Compound, Space group, Theory, Remark, Result, experiment
Mn3SnSe5, C2221, r2SCAN+rVV10, -, maximum magnetic moment on an individual atom 4.28 Bohr magnetons; net magnetization 0.00 T; absolute spin polarisation at the Fermi level 0.0 %; energy gain of the FM state over the most stable alternative spin configuration -75 meV per magnetic atom, -
potassium chromium trifluoride (KCrF3), Pnma, r2SCAN+rVV10, -, maximum magnetic moment on an individual atom 3.08 Bohr magnetons; net magnetization 0.00 T; energy gain of the FM state over the most stable alternative spin configuration -4 meV per magnetic atom, "KCrF3 (C2/m): ordered moment = 3.34 μB (for Cr, at 10 K, by neutron diffraction, on a polycrystal)"
Cu3Mo2O9, Pnma, r²SCAN, -, maximum magnetic moment on an individual atom 0.67 Bohr magnetons; net magnetization 0.00 T; energy gain of the FM state over the most stable alternative spin configuration -13 meV per magnetic atom, "ordered moment = 0.74 μB (for Cu, the largest of the copper sites' moments, at 1.6 K, by neutron diffraction, on a powder)"
CsMoF3, P4/mmm, r2SCAN+U, -, maximum magnetic moment on an individual atom 2.33 Bohr magnetons; net magnetization 0.00 T; energy gain of the FM state over the most stable alternative spin configuration -46 meV per magnetic atom, -
Ca2TcAs2, Ibam, r²SCAN, -, maximum magnetic moment on an individual atom 1.68 Bohr magnetons; net magnetization 0.00 T; energy gain of the FM state over the most stable alternative spin configuration -186.4 meV per magnetic atom, -
NaMnSb, P4/nmm, PBE, -, maximum magnetic moment on an individual atom 3.73 Bohr magnetons; net magnetization 0.00 T; energy gain of the FM state over the most stable alternative spin configuration -337 meV per magnetic atom, "ordered moment = 4.08 μB (PbFCl type, for Mn, extrapolated to 0 K)"
double perovskite LiPr2OsO6, -, r²SCAN, 4f moments left out, maximum magnetic moment on an individual atom 1.34 Bohr magnetons; net magnetization 0.00 T; energy gain of the FM state over the most stable alternative spin configuration -21 meV per magnetic atom, -
CuFe4CrO8, C2/m, r2SCAN+U, -, maximum magnetic moment on an individual atom 3.73 Bohr magnetons; net magnetization 0.24 T; absolute spin polarisation at the Fermi level 100 %; energy gain of the FM state over the most stable alternative spin configuration -153 meV per magnetic atom, -
monoclinic ferric arsenate, P21/c, r2SCAN+U, -, maximum magnetic moment on an individual atom 3.90 Bohr magnetons; net magnetization 0.00 T; energy gain of the FM state over the most stable alternative spin configuration -34 meV per magnetic atom, "ordered moment = 4.01 μB (for Fe, 4.2 K, time-of-flight neutron powder diffraction)"
KCr3O4, Pmmm, r2SCAN+U, -, maximum magnetic moment on an individual atom 2.86 Bohr magnetons; net magnetization 0.00 T; absolute spin polarisation at the Fermi level 0.0 %; energy gain of the FM state over the most stable alternative spin configuration -96 meV per magnetic atom, -
Co3RhS8, R-3, r²SCAN, -, maximum magnetic moment on an individual atom 1.31 Bohr magnetons; net magnetization 0.27 T; absolute spin polarisation at the Fermi level 100 %; energy gain of the FM state over the most stable alternative spin configuration 74 meV per magnetic atom, -
ZrFe2Ir5, I4/mmm, PBE, -, maximum magnetic moment on an individual atom 2.62 Bohr magnetons; net magnetization 0.00 T; absolute spin polarisation at the Fermi level 0.0 %; energy gain of the FM state over the most stable alternative spin configuration -128 meV per magnetic atom, -